DFT-r2SCAN predicts that ThIr2Si2 (P4/nmm) has a density of 12.89 g cm⁻³, an energy relative to the most stable decomposition products of -95 meV per atom, a cohesive energy E_c of 7.07 eV atom⁻¹ and a D(E_F) of 0.53 per eV per atom.
r2SCAN+U+rVV10 predicts that FeOCl (Pmmn) has a maximum atomic magnetic moment μ_max of 3.89 μB, a magnetization of 0.00 T and an energy of the lowest non-ferromagnetic order relative to the ferromagnetic state of -112 meV per magnetic atom.
r2SCAN+rVV10 predicts that TlBO2 (Cmc21) has a calculated band-gap energy of 3.2 eV.
DFT-r2SCAN predicts that NbAu2 (0001) (P6/mmm) has a workfunction of 4.4 eV.
a fit to the RPA's screening (on r2SCAN's bands) gives TlBiCl6 (C2/m) an inverse screening length of 1.20 Å⁻¹.
r2SCAN+rVV10 gives LiPdIn2 (Fm-3m) a calculated band-gap energy of 0.0 eV.
DFT-r2SCAN predicts that MgScAlO4 (R3m) has a rigidity modulus of 81 GPa and an E of 211 GPa.
DFT-r2SCAN gives LaRh2Ge2 (I4/mmm) a V/N of 19 A^3/atom.
DFT-r2SCAN gives CsLi2VO4 (Imm2) a V/N of 18 A^3/atom.
r2SCAN+rVV10 gives Pb2CdTeO6 (R-3) a calculated band-gap energy of 2.6 eV.
r2SCAN+rVV10 predicts that pyrite-type PtP2 (100) has a VBM depth below vacuum of 5.6 eV.
Our DFT code (LDA) predicts that the Hf/(AlN)_6/GaN stack strained by −1.6% with In incorporated in plane no. 2 of the channel (remark: planes in order from the GaN) has a sheet carrier density of 23.0 10¹²/cm², a barrier height (mean) of 1.65 eV, a minimum nitride-plane buckling Δz_min of 0.57 Å, an electron gas depth of 3.43 Å and a subband splitting ΔE of 1.02 eV.
When Li2Si2O5 (Ccc2) is measured, the formation enthalpy is -2560 kJ/mol, or -2.948 eV/atom (powder, 298.15 K, hydrofluoric acid solution calorimetry). DFT-r2SCAN predicts that Li2Si2O5 (Ccc2) has an E_f of -2.8 eV atom⁻¹.
DFT-PBEsol predicts that ⅔ H + ⅓ Br on Si(111) has an E_grafting of -0.256 eV per site.
DFT-r2SCAN gives WMnB (100) (Pnma) a surface energy per unit area of 3.4 J/m^2.
DFT-r2SCAN gives CaY2SnC (P4/mmm) a V/N of 24 A^3/atom.
DFT-PBE predicts that Lu2YON2 (130) (Immm) has a surface energy per unit area of 1.1 J/m^2.
VASP (PBEsol with hybrid band edges) gives 10^19.7 cm⁻³ Li-doped SnO from growth at 250 °C and anion share 1 (remark: an upper limit) a log10(compensating charge concentration [cm^-3]) of 12.
rev-vdW-DF2 predicts that B2SeS (Cm) has a V/N of 15 A^3/atom.
DFT-HSE06 gives La3Lu3Se7S2 (P21/m) a calculated min. direct gap of 2.56 eV.
In the lab, TaSe2 (P63/mmc) shows a volume of 21.58 Å³/atom (diffraction). r2SCAN+rVV10 predicts that 3R-TaSe2 has a V/N of 22 A^3/atom.
VASP (HSE06 single points, Freysoldt) gives threefold-coordinated oxygen vacancy adjacent to Mg in polar HfO2 at Δμ(O) = −4.5 eV a first-electron thermal trap depth below the CBM of 1.66 eV, a photoionization energy of the first trapped electron of 2.83 eV, a U_eff of 0.430 eV and a binding energy E_b of 1.75 eV.
DFT-r2SCAN gives Sr6Mg7H26 (C2/m) a total magnetic moment per atom of 0.0 Bohr magnetons per atom.
DFT-r2SCAN predicts that BaHo2PdO5 (P4/mbm) has a K_0 of 153 GPa.
DFT-r2SCAN predicts that alpha-HfSb2 (120) has a workfunction of 4.4 eV.
DFT-r2SCAN predicts that TiNbC2 (P4/mmm) has a V/N of 11 A^3/atom.
PBEsol energies in the five-frequency model predicts that Pb dissolved in Ag at 415°C under −0.5 GPa (remark: positive pressure is hydrostatic tension) has an activation energy E_a of the impurity diffusion coefficient of 1.59 eV.
r2SCAN+rVV10 gives Li2PtAs (F-43m) an E_f of -0.7 eV atom⁻¹.
DFT-r2SCAN predicts that NaAlF4 (Cmcm) has a density of 2.95 g cm⁻³, an energy relative to the most stable decomposition products of 2 meV per atom and a cohesive energy E_c of 4.98 eV atom⁻¹.
DFT-r2SCAN gives ThGe2 (Cmcm) a calculated band-gap energy of 0.0 eV.
DFT-PBE predicts that Nb Σ3(111) with Ni has a segregation energy E_seg of -1.10 eV per solute, an embrittling energy of -0.598 eV per solute, a ΔE_seg of the most weakly bound solute of -1.10 eV and a grain boundary excess volume per unit area of 0.440 Å.
In the lab, Na2Al2Si3O10 (C2) shows a volume of 12.96 Å³/atom (diffraction). DFT-r2SCAN gives Na2Al2Si3O10 (P-1) a V/N of 10 A^3/atom.